Simulation summary

Within PW91, a sheet of GeBiInTe<sub>4</sub> (+1.2% uniaxial strain along the shortest lattice vector) (remark: doubtful) is found to have a vacuum work function of 5.0 eV. In experiments on unstrained CaH12O6Br2 (P321), the volume is 11.04 Å³/atom (diffraction). Within LAK, CaH12O6Br2 (space group P321) (+1% uniaxial strain along [0001]) is found to have a volume of 11 Å^3/atom. Within DFT-PBEsol, Sr<sub>2</sub>SO (space group P4/mmm) is found to have a ΔE<sub>f</sub> of -2.3 eV/atom. Within DFT-PBE, Nb<sub>2</sub>C (space group P-3m1) (remark: doubtful) is found to have a Drude ħω_p (rms average over x, y and z) of 2.974 eV and an unscreened plasma frequency along c of 3.098 eV. In the lab, unstrained GeS (Pnma) shows a band gap of 1.6 eV. Within HSE06@PBE, orthorhombic GeS (space group Pnma) (+3.6% equibiaxial strain in (100), other strain components zero) is found to have a calculated band gap of 2.0 eV. Sn<sub>2</sub>Si<sub>3</sub>Ge<sub>5</sub> (space group Imm2) (biaxial ε<sub>∥</sub> = -2%, (001) plane) was studied in PET-OMAD-S (machine-learned potential), where its ΔE vs. the undeformed cell equals 5.729 meV atom⁻¹ and its average in-plane normal stress (+ tensile, − compressive) equals -2.014 GPa. Experiment gives unstrained ZnSe (P63mc) a volume of 22.39 Å³/atom (diffraction). Within optB88-vdW, wurtzite ZnSe (space group P6<sub>3</sub>mc) (biaxial ε<sub>∥</sub> = +2%, (0001) plane) is found to have a volume of 25 Å^3/atom. Experimentally, unstrained Lu2O3 (Ia-3) has a band gap of 5.5 eV (optical edge). Within PBE+D3, A-type Lu<sub>2</sub>O<sub>3</sub> (space group P-3m1) (biaxial ε<sub>∥</sub> = -1.5%, (0001) plane) is found to have a calculated direct band gap of 3.802 eV. Within SevenNet-0 (machine-learned potential), HfCoNiSi2 (space group I-4m2) is found to have a bulk modulus B<sub>0</sub> of 174 GPa. Experiment gives LaCuS2 (P21/c) at ambient pressure a volume of 20.86 Å³/atom (diffraction). Within DFT-PBEsol, LaCuS<sub>2</sub> (space group P2<sub>1</sub>/c) (under 8 GPa pressure) is found to have a volume of 18 Å^3/atom. Within DFT-PBEsol, TiSi (space group Cmmm) (biaxial ε<sub>∥</sub> = +1%, (100) plane) is found to have a maximum first-shell Si–neighbour separation r<sub>max</sub> of 2.823 Å and a strain component in the direction normal to (100) of -1.026 %. B2 NbRu (space group Pm-3m) was studied in DFT-PBEsol, where its D(E) averaged from about 0.2 eV below to about 0.2 eV above E<sub>F</sub> equals 1.567 states/eV per atom and its average v<sub>F</sub> equals 3.374 10⁵ m/s. Within rev-vdW-DF2, Pb<sub>4</sub>S<sub>2</sub>SeTe (space group Pm) (biaxial ε<sub>∥</sub> = +2.25%, (100) plane) (remark: doubtful: the gap is so narrow that the bands may be inverted) is found to have a hole effective mass (harmonic mean over directions) of 0.390 m₀. Ru2CoNi (space group Pmmm) was studied in DFT-PBE, where its mass per unit volume equals 10.76 g/cm³, its average nearest-neighbor distance equals 2.583 Å, its cell parameter a equals 2.599 Å, its cell parameter along the b axis equals 3.660 Å, its lattice constant c equals 5.187 Å and its mean Ru-site bond distance (CN = 14) equals 2.745 Å. MgO (space group R-3m) (+1% biaxial strain in the (0001) plane) was studied in rigid-ion Morse (force field), where its ΔE vs. the undeformed cell equals 2.112 meV atom⁻¹ and its average in-plane normal stress (+ tensile, − compressive) equals 3.467 GPa. ZrTi<sub>2</sub>N<sub>3</sub> (space group I4/mmm) (+2% equibiaxial strain in (001), other strain components zero) was studied in DFT-PBEsol, where its average nearest-neighbor distance equals 2.098 Å, its shortest center-to-vertex distance in the Zr coordination polyhedron equals 2.217 Å and its maximum first-shell Zr–neighbour separation r<sub>max</sub> equals 2.220 Å. Within DFT-PBEsol, MnCdTe2 (space group P-3m1) is found to have a net magnetic moment μ of 1.2 μB per atom. In<sub>4</sub>AlN<sub>5</sub> (space group C2/m) (+2% equibiaxial strain in (001), other strain components zero) was studied in DFT-PBEsol, where its average in-plane normal stress (+ tensile, − compressive) equals 7.987 GPa. Within HSE06@PBE, In<sub>4</sub>N<sub>3</sub>Cl<sub>3</sub> (space group Cm) (biaxial ε<sub>∥</sub> = -1%, (001) plane) (remark: doubtful: the step to a band edge, which was taken from another method's bands, may not hold here) is found to have a calculated band gap of 0.6 eV. Within PET-MAD-S 1.6 (machine-learned potential), CuAl (space group Pm-3m) (remark: without LO-TO splitting) is found to have a highest Γ-point phonon frequency of 259 cm⁻¹. Cs2FBr (space group P4/mbm) was studied in GW (G0W0 from PBE), where its calculated direct band gap equals 6.564 eV. In experiments on PbS (rock salt, Fm-3m), the density is 7.6 g/cm³ (300 K). Within rev-vdW-DF2, PbS (space group Cmcm) is found to have a cell parameter a of 4.137 Å, a cell parameter along the b axis of 11.72 Å, a lattice constant c of 4.289 Å, a mass per unit volume of 7.641 g/cm³, an average nearest-neighbor distance of 2.712 Å and a min. NN distance for Pb of 2.712 Å. Within GLLB-SC, ScGe<sub>2</sub>SbTe<sub>5</sub> (space group P3m1) (+1.5% equibiaxial strain in (0001), other strain components zero) is found to have a calculated direct band gap of 0.803 eV. Within HSE06@PBE, a sheet of GeSb2Te4 (+1% uniaxial strain in its plane, at right angles to a shortest lattice vector, other dimensions held) (remark: doubtful) is found to have an EA of 4.1 eV.